Simulation summary

## Ag3AsS4 (space group No. 31)
HSE06 results
cell volume per atom: 23.0 A^3/atom
experimental value: volume = 22.33 Å³/atom (diffraction)

## MoCl3 (space group No. 221), P = 1 GPa
PBEsol results
remark: doubtful: two programs disagree under PBEsol
reflectance at 589 nm: 40.66 %
589 nm refractive index: 0.297
Im(ñ) at 589 nm: 0.566

## Ca2Zn2S3Se (space group P3m1)
PBEsol results
density: 3.161 g cm⁻³
mean nearest-neighbor separation: 2.426 angstrom
lattice parameter a: 4.125 angstrom
lattice parameter c: 13.76 angstrom
average distance from the Ca site to its 4 nearest neighbors: 2.656 angstrom

## Mn5SeTe4 (space group No. 119), treated as non-magnetic
LDA results
DOS within ~0.4 eV of EF: 1.879 states/eV per atom

## PbTi2SnO6 (space group No. 38), under uniaxial strain of -0.5% in the [100] direction
HSE06 results
remark: doubtful
orientationally averaged effective hole mass (harmonic average): 0.634 m_e

## FeRhCu (space group No. 129)
MACE-MPA-0 (machine-learned potential) results
cell volume per atom: 13.0 A^3/atom

## Pd2B (space group Pnnm), -0.8% uniaxial strain along [010]
SCAN+rVV10 results
DOS within ~0.2 eV of EF: 0.262 states/eV per atom

## AuTlCl4 (space group No. 12)
mTASK results
theoretical band-gap energy: 2.04 eV

## CdZrSi2O7 (space group No. 5)
HSE06 results
E_form: -2.84 eV atom⁻¹

## BaRhIrSn2 (space group No. 129)
SevenNet-l3i5 (machine-learned potential) results
arithmetic mean of the Voigt and Reuss shear moduli: 17.73 GPa
Young's modulus (Voigt–Reuss–Hill average): 49.79 GPa
elastic tensor component C11: 115.8 GPa
elastic tensor component C12: 59.46 GPa
elastic tensor component C13: 79.95 GPa
elastic tensor component C33: 113.3 GPa

## LaGeBi2 (space group P4/mmm)
PET-OMat-S (machine-learned potential) results
E_form: -0.45 eV atom⁻¹

## Nb3Se2 (space group No. 139)
r2SCAN+D3(BJ) results
cell volume per atom: 19.2 A^3/atom

## V2ZrTiSi4 (space group No. 6)
PET-OMAD-S (machine-learned potential) results
remark: without LO-TO splitting
top zone-centre optical mode: 478 cm⁻¹

## S (space group P-1), at 1.5 GPa
rev-vdW-DF2 results
orientationally averaged effective hole mass (harmonic average): 2.482 m_e

## In2GeF4 (space group No. 139)
rev-vdW-DF2 results
density: 5.128 g cm⁻³
mean nearest-neighbor separation: 2.409 angstrom
lattice parameter a: 3.941 angstrom
lattice parameter c: 15.77 angstrom
average distance from the Ge site to its 8 nearest neighbors: 2.396 angstrom

## DyRu2BP (space group No. 63)
PBEsol results
cell volume per atom: 14.6 A^3/atom